Computed values

TaW4Mo5 in P4/mmm, (110) surface, 8.9 Å film; HSE06; theoretical band gap 0.00 eV
tetragonal CoNi2Cu in P4/mmm, tetragonal; HSE06; theoretical band gap 0.00 eV
tetragonal ZrPd5Ag2(100) surface in I4/mmm, tetragonal, 4.0-Å-thick slab; r2SCAN; theoretical band gap 0.00 eV
Sc3PdPt2Sn3 in P-62m; r2SCAN; theoretical band gap 0.00 eV
cubic ScZrZn2 in Fm-3m, cubic; HSE06; theoretical band gap 0.00 eV
c-boron phosphide(110) surface, 9.6-Å-thick slab; r2SCAN; theoretical band gap 0.74 eV [experiment: bulk BP (F-43m): band gap = 2.0 eV (300 K)]
monoclinic MnRhCl6 in C2, monoclinic; GW (G0W0@r²SCAN); theoretical band gap 1.59 eV
trigonal BaBi2O6(10-11) surface in P-31m, trigonal, 7.4-Å-thick slab; HSE06; theoretical band gap 2.87 eV [experiment: bulk BaBi2O6 (P-31m): band gap = 2.6 eV (powder, 295 K, diffuse reflectance)]
Y3C2, (11-20) film, about 7 Å thick; HISS+SOC; theoretical band gap 0.00 eV
IrCo, thin film exposing the (010) face, ~8 Å thick ({0001} of the parent hexagonal lattice), outermost Co replaced by Ru; HSE06; theoretical band gap 0.00 eV
CaAu2In in P63/mmc, (10-10) surface, 8.1 Å film; r2SCAN; theoretical band gap 0.00 eV
tetragonal Mg4Cu5Zn(110) surface in P4/mmm, tetragonal, 4.4-Å-thick slab; HSEsol; theoretical band gap 0.00 eV
tetragonal Mg4Ga2N(110) surface in I4_1/amd, tetragonal, 7.5-Å-thick slab; r²SCAN+D4; theoretical band gap 0.00 eV
rhombohedral BaOsF6 in R-3, rhombohedral; HSE06; theoretical band gap 2.22 eV
monoclinic WMoSSe3 in P2/m, monoclinic, isolated sheet, 1L; optB86b-vdW; theoretical band gap 1.57 eV
Pb4Sn4Te5Se3 in Cm; evGW0@r²SCAN (remark: doubtful: the k-points may have missed a band edge, or a crossing of bands); theoretical band gap 0.66 eV
tetragonal Ti5Se4(101) surface in I4/m, tetragonal, 12.9-Å-thick slab; r2SCAN; theoretical band gap 0.00 eV
CdZn2S3 in Cm; HSE06; theoretical band gap 2.73 eV
orthorhombic TaNbNi(110) surface in Fmmm, orthorhombic, 6.3-Å-thick slab; HSE12s; theoretical band gap 0.00 eV
Co2NiPt2 in Amm2; HSE06; theoretical band gap 0.00 eV
orthorhombic perovskite lutetium cobaltite; HSE06; theoretical band gap 3.16 eV
Ta2MnFe in P4/mmm, (110) surface, 4.3 Å film; HSE06; theoretical band gap 0.00 eV
cubic CaMgAgGa(110) surface in F-43m, cubic, 12.2-Å-thick slab; HSE06; theoretical band gap 0.00 eV
NaAg3Te4O14 in C2/m; HSE06; theoretical band gap 0.70 eV